First-principles data

| Formula | Space group | Case | Functional | Volume [Å³ per atom] | observed |
|---|---|---|---|---|---|
| monoclinic Sr₂Nb₂O₇ (strontium pyroniobate) | C2/m | - | PET-OMAD-S (machine-learned potential) | 17.6 | Sr2Nb2O7 (Cmc21): volume 13.58 Å³/atom (diffraction) |
| YVO4 | I41/amd | - | HSE | 13.2 | volume 13.28 Å³/atom (diffraction) |
| trigonal TlRbS | P3m1 | - | r2SCAN0 | 34.1 | - |
| rhombohedral Cd₇S₅Se₂ | R3m | - | GGA-PBEsol | 25.6 | - |
| monoclinic Ga₂AuPt₃Mg₄ | C2 | +3% biaxial strain parallel to (001) | HSE12s | 18.4 | - |
| monoclinic ZrNbS₂Te₂ | Cm | - | HSE06+D3(BJ) | 22.7 | - |
| trigonal Al₂In₄AsSb₅ | P3m1 | +1% biaxial strain parallel to (0001) | TM | 31.9 | - |
| LaTe2 | C2/m | - | GGA-PBEsol | 35.6 | LaTe2 (P4/nmm): volume 31.74 Å³/atom (diffraction) |